First-principles data

PtSn4 in P3121, (10-12) surface | DFT (r2SCAN) | work function 4.39 eV [observed: PtSn4 (orthorhombic PtSn4, Ccce): work function = 4.7 eV (film, (010) face, photoemission secondary electron cut-off)]
triclinic TaMo$_{5}$HTe$_{8}$(010) in P$\bar{1}$ | DFT (r2SCAN) | work function 4.98 eV
Ta2Si in I4/mcm, (312) surface | DFT (r2SCAN) | work function 4.19 eV
tetragonal TiNiPd(001) in P4/nmm, ISPIN = 1 | DFT (r2SCAN) | work function 4.52 eV
monoclinic Cr$_{8}$Ni$_{3}$Al(001) in C2/m | DFT (r2SCAN) | work function 4.63 eV
monoclinic Sc$_{2}$Fe$_{2}$RuAl(20$\bar{1}$) in C2/m | DFT (r2SCAN) | work function 3.48 eV
L10 FePd(201) in P4/mmm | DFT (r2SCAN) | work function 4.33 eV
rhombohedral Sc$_{2}$Ta$_{3}$Hg$_{2}$C$_{4}$(0001) in R$\bar{3}$m | DFT (r2SCAN) | work function 4.22 eV